Simulation summary

crystal & symmetry & system & observed & method & remark & result \\
\hline
inverse spinel Cd2SnO4 & Imma & - & Cd2SnO4 (alloy, Fd-3m): electron mass 0.35 m_e (film, Drude fit of reflectance and transmittance) & DFT (r2SCAN) & - & effective mass of electrons 0.20 mₑ \\
tetragonal PbTiO3 & P4mm, tetragonal & - & volume 12.68 Å³/atom (298 K, diffraction) & DFT-PBE & doubtful: it relaxed to a cell whose proportions differ from the given one's by over 8% & volume 14 Å3/atom \\
HgBiS2 & P3m1, trigonal & - & - & DFT-PBE & - & average DOS within approximately ±0.2 eV of the Fermi level 0.546 states/eV per atom; average Fermi velocity 3.145 10⁵ m/s \\
ZnGe2SnO5 & P3m1, trigonal & - & - & rVV10 & - & volume 15 Å3/atom \\
Sc2CrN2O2 & P-6m2 & - & - & LAK & - & average DOS within approximately ±0.2 eV of the Fermi level 0.123 states/eV per atom; near-E_F spin polarization 42.27 %; largest single-site spin moment (m_max) 1.941 μ_B \\
ordered Hf0.4Zr0.6N & R-3m, rhombohedral & biaxial ε_∥ = +1.5%, (0001) plane & - & PET-MAD-S 1.6 (machine-learned potential) & - & volume 12 Å3/atom \\
KTiPCl & R3m, rhombohedral & -4.5% strain along the [0001] axis, no transverse cell relaxation & - & DFT-PBEsol & - & magnetic moment per atom 0.2 μB per atom \\
CsCl-type LiAu & Pm-3m, cubic & - & - & PET-OMat-S (machine-learned potential) & - & E_f -0.5 eV/atom \\
Ge4SeS7 & - & sheet & - & DFT-PBEsol & doubtful & electron affinity χ 5.7 eV \\
CaTiO3 & P4mm & - & CaTiO3 (orthorhombic perovskite, Pnma): smallest direct gap 3.5 eV (Gamma-Gamma, approximate) & hybrid DFT (HSE06) & - & calculated direct band gap 4.510 eV \\
rocksalt NdSe & - & - & - & PBE+U & - & magnetic moment per atom 1.6 μB per atom \\
TlSbSeTe & Pmm2, orthorhombic & - & - & DFT (LDA) & - & average DOS within approximately ±0.4 eV of the Fermi level 0.505 states/eV per atom \\
IrCuAl6 & P-6m2, hexagonal & under an applied pressure of 10 GPa & - & DFT-PBE & - & a-axis length 4.235 Å; c 7.477 Å; theoretical density 5.971 g/cc; ⟨d_NN⟩ 2.446 Å; shortest Ir nearest-neighbour distance 2.445 Å; first-shell Ir bond distance (max.) 2.772 Å \\
HfTiN & Cmmm & - & - & DFT-PBE & - & average DOS within approximately ±0.2 eV of the Fermi level 0.465 states/eV per atom \\
Al2AsSb & R3m & - & - & PBE+D3 & - & direction-averaged hole mass m_h (harmonic mean) 0.193 mₑ; Voigt–Reuss–Hill shear modulus 34.75 GPa; Hill-averaged Young's modulus 87.14 GPa; single-crystal elastic constant C11 110.3 GPa; single-crystal elastic constant C12 35.00 GPa \\
TiRuIrAl & P4mm & +1.5% uniaxial strain along [001] & - & DFT (r2SCAN) & - & strain-induced change in total energy 3.236 meV per atom; uniaxial normal stress (compression negative) 5.119 GPa \\
NaCuSe & P4/nmm & - & - & DFT (LDA) & doubtful: the gap is so narrow that the bands may be crossed or inverted & calculated direct band gap 0.081 eV \\
BiSbSeTe2 & - & isolated sheet & - & DFT (LDA) & - & E_f -0.2 eV/atom \\
ZrGeO4 & P-4m2, tetragonal & - & - & DFT (r2SCAN) & - & calculated energy gap 1.4 eV \\
HfNi2Sb & P6_3/mmc, hexagonal & biaxial ε_∥ = +3%, (11-20) plane & - & MACE-MPA-0 (machine-learned potential) & - & volume 16 Å3/atom \\
NiCl2 & P-3m1, trigonal & - & NiCl2 (R-3m): ordered moment 2.11 μB (for Ni) & rev-vdW-DF2 & - & Voigt–Reuss–Hill shear modulus 16.96 GPa; Hill-averaged Young's modulus 43.20 GPa; largest single-site spin moment (m_max) 1.422 μ_B; E − E(R-3m) -0.53 meV per atom; Poisson's ratio (Hill) 0.274 \\
HfZr2TiO8 & I-4, tetragonal & +3% strain along the [001] axis, no transverse cell relaxation & - & revTPSS & - & calculated energy gap 3.5 eV \\
RbCuMgF4 & P4/mmm, tetragonal & - & - & DFT-PBEsol & doubtful: the cell is unstable against strain in DFT & single-crystal elastic constant C11 108.9 GPa; single-crystal elastic constant C12 59.01 GPa; single-crystal elastic constant C13 1.65 GPa; single-crystal elastic constant C33 57.15 GPa; single-crystal elastic constant C44 -19.52 GPa \\
hexagonal-diamond Ge & P6_3/mmc, hexagonal & - & Ge (4-coordinated, Fd-3m): bulk modulus 75 GPa & DFT (LDA) & - & bulk modulus 73 GPa \\
Mg2Bi & P6/mmm, hexagonal & - & - & DFT (r2SCAN) & - & lowest zone-center optical phonon frequency (negative if imaginary) -116.7 cm⁻¹ \\
ZrTiCoSi2 & I-4m2 & - & - & SCAN & doubtful: it includes the strain energy of another functional's geometry & E_f -0.6 eV/atom \\
CsPbClBr2 & P4/mmm, tetragonal & - & - & DFT (LDA) & - & lowest zone-center optical phonon frequency (negative if imaginary) -38.59 cm⁻¹ \\
Pb4Sb2S5Te2 & R-3m, rhombohedral & uniaxial [1-100] strain of -2.4% & - & rev-vdW-DF2 & doubtful: the gap is so narrow that the bands may be inverted & effective mass of electrons 0.09 mₑ \\
L12 NiPt3 & - & - & - & DFT (r2SCAN) & - & average DOS within approximately ±0.2 eV of the Fermi level 1.347 states/eV per atom; average Fermi velocity 3.418 10⁵ m/s; near-E_F spin polarization -40.47 %; largest single-site spin moment (m_max) 1.042 μ_B \\
LiBiV4O12 & P-1, triclinic & under an applied pressure of 5 GPa & - & LAK & - & calculated direct band gap 1.736 eV \\
TiTaGe2Si2 & C2, monoclinic & - & - & rSCAN & doubtful: it includes the strain energy of another functional's geometry & E_f -0.4 eV/atom \\
ZrVN2 & Pmm2, orthorhombic & with the lattice vectors of NbVN2 & - & DFT-PBE & - & ⟨d_NN⟩ 2.111 Å; mean bond length between the Zr site and its 6 nearest neighbours 2.213 Å \\